Calculated properties

Sc2NS [P63/mmc]
functional: DFT (PBEsol)
DOS within ~0.2 eV of E_F: 0.392 states/eV per atom
G_VRH: 110.4 GPa
Young's modulus E in the Hill approximation: 266.4 GPa
C11: 283.2 GPa
C12: 79.22 GPa
C13: 83.92 GPa

B-divanadium pentoxide, Ni_V center, 1 in 8
functional: AM05
remark: doubtful
calculated maximum gap around the Fermi energy: 0.248 eV
measured: undoped V2O5 (orthorhombic Pmmn): optical gap 2.08 eV (powder, 300 K, UV-vis diffuse reflectance)

BaMn₂Bi₂ [I4/mmm, #139], Se_Bi center, 1 in 10
functional: MACE-MPA-0 (machine-learned potential)
remark: not the ground state
substitution energy E_sub: -1.19 eV

Ir3Ga2Al [P4/mmm], Sn substituting for Ga, 1 in 8
functional: AM05
remark: doubtful: it includes the strain energy of another functional's geometry
substitution energy E_sub: 1.26 eV

PdAsS [P2₁3, #198]
functional: PBEsol+DMFT
calculated energy gap: 0.00 eV

La₄IrO₇ [C2/m, #12], Ba_La center (8-fold site), 1 in 12
functional: r2SCAN meta-GGA
cell parameter a: 13.81 Å
cell length b: 3.907 Å
lattice parameter c: 9.615 Å
mean distance between the dopant and its 8 nearest neighbours: 2.763 Å
relative change in mean atomic volume: 2.029 %

CaCu₄Si₃ [P4/mmm, #123], Pb_Si center (5-fold site), 1 in 12
functional: vdW-DF2
DOS within ~0.4 eV of E_F: 0.345 states/eV per atom

Pb₂SnSe₃ [Cmmm, #65], (100) surface plane, 9.1 Å film
functional: DFT (PBEsol)
calculated minimum vertical band gap: 0.252 eV
measured: Pb2SnSe3 (alloy, Fm-3m): band gap 0.1 eV (film, doped, 2 K, infrared Landau-level magneto-spectroscopy)

Pb₃Sn₂SeTe₄ [Imm2, #44]
functional: DFT-LDA
remark: doubtful: it includes the strain energy of another functional's geometry
enthalpy of formation: -0.34 eV/atom

Zr₂NbBi [P4/mmm, #123], (110) surface plane, 7.8 Å film
functional: HSE06 hybrid DFT
DOS within ~0.2 eV of E_F: 0.883 states/eV per atom

TaRh₂Zn [I4/mmm, #139], (100) surface plane, 4.1 Å film
functional: HSE06 hybrid DFT
work function Φ: 4.59 eV

magnesium metasilicate post-perovskite, Cr_Mg center, 1 in 12
functional: PBEsol+DMFT
long-time d-shell moment in the paramagnet (maximum over sites): 3.878 μ_B
maximum equal-time d-shell moment: 3.922 μ_B

ScCoFeSi₂ [I4̄m2, #119], Mn_Fe center, 1 in 5
functional: r2SCAN+rVV10
substitution energy E_sub: -0.17 eV

NiGaSn2O6 [R3]
functional: r2SCAN meta-GGA
volume: 11.4 Å³ per atom

Ca2InBiN [P4/mmm], neutral Ca-on-In antisite, 30-atom cell
functional: r2SCAN meta-GGA
average outward relaxation of the first-neighbor shell around the defect: 0.069 Å
max. displacement of host atoms: 0.302 Å

Al₂GeTe [I4̄2d, #122], (110) surface plane, 6.3 Å film
functional: HSE06 hybrid DFT
calculated energy gap: 0.44 eV